DFT results

When AuIn2 (space group #62) (+1% isotropic strain within the (010) plane) is calculated with r2SCAN meta-GGA, the largest In–ligand distance in the first coordination shell is 3.646 Å and the ε⊥ (normal to the (010) plane) is -1.215 %.
When MoIr2Co (space group #63) (ε_biax = +1.5% in the (001) plane, all other strains zero) is calculated with r2SCAN meta-GGA, the computed bandgap energy is 0.0 eV.
When LaMnGe (space group #129) (uniaxially strained by +1% along [001]) is calculated with PET-OMat-S (machine-learned potential), the V/N is 22 A^3/atom.
When IrCuAl (space group Imma) is calculated with HISS, the computed bandgap energy is 0.0 eV.
We ran SevenNet-l3i5 (machine-learned potential) on Ge3Si3C4 (space group #160) and found that its ΔEf is 0.5 eV/atom.
When Bi2InO4F (space group #12) (-1.6% isotropic strain within the (001) plane) is calculated with r2SCAN meta-GGA, the largest O–ligand distance in the first coordination shell is 2.519 Å and the ε⊥ (normal to the (001) plane) is 1.241 %.
When As2Ga2S3Te3 (space group #160) is calculated with mBEEF, the computed bandgap energy is 0.0 eV.
When LiAlSn2O6 (space group Pmm2) is calculated with rigid-ion Morse (force field) (remark: without LO-TO splitting), the ω_max(Γ) is 813 cm-1.
When MnRu2Ga (space group #166) (ε_biax = +1.5% in the (10-10) plane, all other strains zero) is calculated with HSE06 hybrid DFT, the net magnetization is 0.0 μB per atom.
When Pd2AuTl (space group #131) (under an applied pressure of 4 GPa) is calculated with r2SCAN meta-GGA, the V/N is 17 A^3/atom.
We ran r2SCAN meta-GGA on TaMo2Si3C6 (space group P3m1) and found that its ρ_calc is 6.215 g cm⁻³, its nearest-neighbor distance averaged over all atoms is 1.946 Å, its unit-cell edge length a is 3.139 Å, its c-axis lattice parameter is 16.56 Å and its average nearest-neighbor distance at the 4-coordinate Ta site is 2.061 Å.
When NbW2Co4 (space group #107) is calculated with PET-OMat-S (machine-learned potential), the lowest zone-center optical phonon frequency (negative if imaginary) is 77.06 cm-1.
We ran BLYP on CsKOsO4 (space group #82) and found that its Hill-averaged shear modulus GH is 4.62 GPa, its E_VRH is 12.53 GPa, its single-crystal elastic constant C11 is 26.14 GPa, its single-crystal elastic constant C12 is 9.69 GPa and its single-crystal elastic constant C13 is 10.02 GPa.
We ran r2SCAN meta-GGA on Rh8Ge (space group #139) (-1.5% isotropic strain within the (110) plane) and found that its ε⊥ (normal to the (110) plane) is 2.051 %.
When CaRhF6 (space group R-3) is calculated with r2SCAN meta-GGA, the computed bandgap energy is 0.3 eV.
When C2H4N2Te2 (space group #14) is calculated with HSE06+D3, the V/N is 17 A^3/atom.
When NTe (space group P-6m2) is calculated with rev-vdW-DF2, the ΔEf is 1.3 eV/atom.
When Nb7Cr (space group #139) is calculated with optB86b-vdW, the DOS near EF (about ±0.2 eV) is 1.379 states/eV per atom.
We ran DFT (PBEsol) on Ag2Ni5 (space group #139) and found that its lowest zone-center optical phonon frequency (negative if imaginary) is 72.17 cm-1.
When V3Cr2C2N3 (space group #160) is calculated with PBEsol+DMFT, the largest persistent d-electron local moment in the paramagnet is 2.366 Bohr magnetons and the largest instantaneous d-electron local moment is 2.744 Bohr magnetons.
Measurements on ZrGeO4 (I41/a) find a volume of 10.41 Å³/atom (diffraction). We ran DFT (PBEsol) on ZrGeO4 (space group R-3m) and found that its V/N is 10 A^3/atom.
We ran DFT (PBEsol) on Mg2STe (space group #160) and found that its electron band mass is 0.23 m_0.
When LiNb13O33 (space group #12) (shear strain of +2.25% between the [100] and [010] directions) is calculated with DFT (PBEsol) (remark: doubtful: the cells may differ in a second way, such as a distortion that only some of them made, so their differences needn't come from the stated change), the electron band mass is 0.83 m_0.
We ran SevenNet-l3i5 (machine-learned potential) on CsNdO2 (space group #166) (remark: without LO-TO splitting) and found that its ω_max(Γ) is 416 cm-1.
When AgCuHgSnSe4 (space group #39) is calculated with HSEsol, the computed bandgap energy is 0.0 eV.
We ran r2SCAN+rVV10 on MnS2 (space group P63mc) (-3.6% biaxial strain in the (0001) plane, other dimensions held) (remark: doubtful) and found that its elastic strain energy is 27.70 meV/atom.
When Y3Co3In (space group #63) is calculated with MACE-MPA-0 (machine-learned potential), the lowest zone-center optical phonon frequency (negative if imaginary) is 51.07 cm-1.
We ran HSE06 hybrid DFT on Cd2SnSeTe2 (space group #71) and found that its computed bandgap energy is 0.0 eV.
In the lab, La2O3 (C-form, Ia-3) shows an optical gap of 5.6 eV (film, onset of strong absorption, UV absorption edge). We ran DD-r2SCANH on A-La2O3 (shear strain of +1.5% between the [1-100] and [0001] directions) and found that its computed lowest direct band-gap energy E_dir is 6.175 eV.
We ran DFT-LDA on MnCo2Al (space group Fm-3m) (-1.5% biaxial strain in the (001) plane) and found that its orbital part of the moment on the most strongly magnetic element is 0.026 Bohr magnetons.
We ran PET-OMAD-S (machine-learned potential) on Cs6RbKAg4P4 (space group #8) and found that its V/N is 32 A^3/atom.
We ran r2SCAN meta-GGA on CuGaTi2S6 (space group #146) (remark: doubtful: it includes the strain energy of another functional's geometry) and found that its ΔEf is -1.0 eV/atom.